When delafossite CuInO₂ is calculated with optB86b-vdW, the formation enthalpy is -1.24 eV per atom.
When orthorhombic Cs₂Sb in Pnma is calculated with HSE (remark: it relaxed far from the starting structure), the calculated smallest valence-to-conduction band separation at the same k-point is 0.69 eV.
When melilite-type CdGe₂OS₆Sr₂ is calculated with PBE0, the calculated smallest valence-to-conduction band separation at the same k-point is 4.37 eV. As measured, CdGe2OS6Sr2 (P-421m) has a band gap of 3.13 eV (tetragonal).
We ran RPBE on crocoite (CrO₄Pb) (remark: it relaxed far from the starting structure) and found that its lattice parameter a is 7.093 Å, its lattice constant b is 8.353 Å, its c-axis length is 8.846 Å and its unit-cell angle β is 126.51 deg. Experiment gives CrO4Pb (P21/c) b = 7.41, c = 6.779 Å (monazite-type monoclinic, 300 K, P21/n setting, powder XRD, on the paper's own axes).
When rhombohedral Bi₂MnTe₄ in R3̄m is calculated with HSE06+D3 (remark: D3 may have made this false; in its own antiferromagnetic order), the net spin moment is 0.00 μB/atom.
We ran LDA on ZnCr2Se4 in Fd-3m and found that its calculated smallest valence-to-conduction band separation at the same k-point is 0.31 eV. Experimentally, it has a band gap of 1.28 eV (cubic normal spinel, single crystal, 300 K, optical).
We ran r²SCAN+D3 on AlVTe2O8 in P21/c and found that its formation enthalpy is -1.99 eV per atom.
We ran revTPSS on cubic Al₂₀LaV₂ in Fd3̄m and found that its net spin moment is 0.00 μB/atom.
When perovskite GeO₃Sr is calculated with vdW-DF3-opt2, the polycrystalline shear modulus G is 127 GPa, the isotropic Young's modulus is 306 GPa, the Poisson's ratio (polycrystalline average) is 0.207, the second-order elastic constant C11 is 307 GPa, the second-order elastic constant C12 is 108 GPa and the second-order elastic constant C13 is 108 GPa.
When rhombohedral Bi₂Se₃ is calculated with PBE+D3, the longitudinal sound velocity is 2.99 km/s, the vT is 1.75 km/s and the Debye temperature is 183 K. When it is measured, the Debye temperature is 182 K (0 K).
We ran vdW-DF3-opt2 on monoclinic AuCl₄Rb in C2/c and found that its lattice parameter a is 12.126 Å, its lattice constant b is 5.750 Å, its c-axis length is 9.842 Å and its unit-cell angle β is 101.10 deg. When it is measured, b = 5.902 Å (crystal structure determination, on the paper's own axes).
When D022 Al₃Ti is calculated with PBE+D3, the average volume per atom is 15.3 Å^3/atom.
When monoclinic BiMnO₃ in C2/c is calculated with revPBE (remark: the same as without the splitting, since it is a metal in revPBE), the frequency of the highest optical mode at Γ with LO–TO splitting is 498 cm⁻¹.
When B2 GaRu is calculated with HSE, the lattice parameter a is 2.992 Å. As measured, GaRu (Pm-3m) has a = 3.01 Å (diffraction).
When AlNTi₂ MAX phase is calculated with PBE+D3, the bulk modulus is 169 GPa. In the lab, it shows a bulk modulus of 169 GPa (MAX phase).
We ran r²SCAN+U, with HSE06's ε∞ on calcite-type FeBO3 in R-3c (remark: the highest of several in any direction) and found that its zone-centre longitudinal optic mode frequency is 1358 cm⁻¹.
When rutile GeO₂ is calculated with LDA, the second-order elastic constant C33 is 569 GPa, the second-order elastic constant C44 is 152 GPa and the second-order elastic constant C66 is 262 GPa. As measured, it has a C33 of 599.4 GPa (rutile structure, 298 K), a C44 of 161.5 GPa (rutile structure, 298 K) and a C66 of 258.4 GPa (rutile structure, 298 K).
When C15 LaRu₂ is calculated with rVV10, the net spin moment is 0.00 μB/atom.
We ran AM05 on B20 OsSi and found that its lattice parameter a is 4.727 Å. In experiments on OsSi (P213), a = 4.729 Å (cubic FeSi type, 300 K).
We ran B3LYP on huntite-type B₄Fe₃GdO₁₂ and found that its bulk modulus is 172 GPa.
When monoclinic FePb₄S₁₄Sb₆ in P2₁/c is calculated with r²SCANh, the calculated smallest valence-to-conduction band separation at the same k-point is 1.86 eV.
We ran r²SCAN-L on cubic Laves phase Ir₂Nd and found that its average volume per atom is 19.0 Å^3/atom. Experiment gives it a volume of 18.33 Å³/atom (diffraction).
We ran LAK on zinc-blende SZn and found that its average volume per atom is 20.3 Å^3/atom. When SZn (F-43m) is measured, the volume is 19.84 Å³/atom (diffraction).
We ran RPBE on Heusler MnNi₂Sn and found that its μ_spin(Ni) is 0.24 Bohr magnetons and its μ_spin(Mn) is 3.65 Bohr magnetons.
When vulcanite CuTe is calculated with r²SCAN0, the Debye temperature is 189 K.
When rhombohedral Ag₅IO₆ in R3̄c is calculated with AM05, the lattice parameter a is 5.859 Å and the c-axis length is 32.631 Å. As measured, it has a = 5.937, c = 32.147 Å (diffraction).
When Ba4Ag3Ge20 in Pm-3n is calculated with r²SCAN, the cohesive energy is 3.79 eV per atom.
When monoclinic LiO₈W₂Yb in P2/c is calculated with PBE+U, the formation enthalpy is -2.52 eV per atom.
When orthorhombic CuLa₃O₂S₃ in Pnma is calculated with vdW-DF2, the formation enthalpy is -2.64 eV per atom.
We ran r²SCAN on CaC2-type BaO₂ and found that its ε(0) is 14.0. When BaO2 (I4/mmm) is measured, the static permittivity is 10.7 (298 K, at 2 MHz).
We ran HSEsol on pyrochlore-type La₂O₇Zr₂ and found that its calculated band gap is 5.57 eV.
We ran rev-vdW-DF2 on cubic O₃Sb₂ and found that its lattice parameter a is 11.186 Å. In the lab, O3Sb2 (Fd-3m) shows a = 11.14 Å (senarmontite).